Calculated properties

Crystal & Symmetry & System & Method & Remark & Result & expt. \\
\hline
TiTa$_2$WS$_8$ & P2/m & - & HSE06+D3(BJ) & - & average volume per atom 17 Å^3/atom & - \\
PtCu$_3$ & Pm$\bar{3}$m & under biaxial strain of +2% in the (110) plane & rSCAN & doubtful & ⟨v$_F$⟩ 5.933 10⁵ m/s & - \\
SrPb$_2$Se$_3$ & Immm & - & r²SCAN & - & electron effective mass m* 0.22 mₑ & - \\
La$_2$Ni$_4$RhB$_4$ & Fmmm & - & MACE-MPA-0 (machine-learned potential) & doubtful: it relaxed to a cell whose proportions differ from the given one's by over 8% & average volume per atom 13 Å^3/atom & - \\
Cu$_3$Ag & Pmmn & - & GGA-PBEsol & - & average volume per atom 13 Å^3/atom & - \\
C$_6$Cl$_2$N$_2$S$_4$ & P2$_1$/c & - & HSE06+D3(BJ) & - & calculated E$_g$ (direct) 1.404 eV & - \\
FePd3 & Pmmn & spins parallel & r²SCAN & - & net spin moment 1.1 μB/atom & FePd3 (Pm-3m): saturation moment per atom 1.147 μB (experimental moment per unit cell) \\
CsGa$_6$ & Pm$\bar{3}$m & - & DFT-LDA & - & average volume per atom 30 Å^3/atom & - \\
Fe2CoPt3 & P2/m & - & GGA-PBEsol & - & net spin moment 1.5 μB/atom & - \\
CCl$_3$F$_3$Si & C2/m & at a pressure of 6 GPa & rVV10 & - & calculated E$_g$ (direct) 5.624 eV & - \\
TaNb$_3$Pt$_2$Si$_4$ & Cm & - & PET-OMat-S (machine-learned potential) & - & softest optical mode frequency at q = 0 (negative if unstable) 26.82 cm^-1 & - \\
VFePd$_4$ & Cmmm & - & r²SCAN & doubtful & average DOS within approximately ±0.4 eV of the Fermi level 0.642 states/eV per atom; Voigt–Reuss–Hill shear modulus 73.82 GPa; E$_{Hill}$ 194.0 GPa; maximum site-projected spin moment 3.334 μ_B; VRH Poisson's ratio 0.314; longitudinal sound velocity v$_l$ (polycrystalline) 5.141 km s⁻¹ & - \\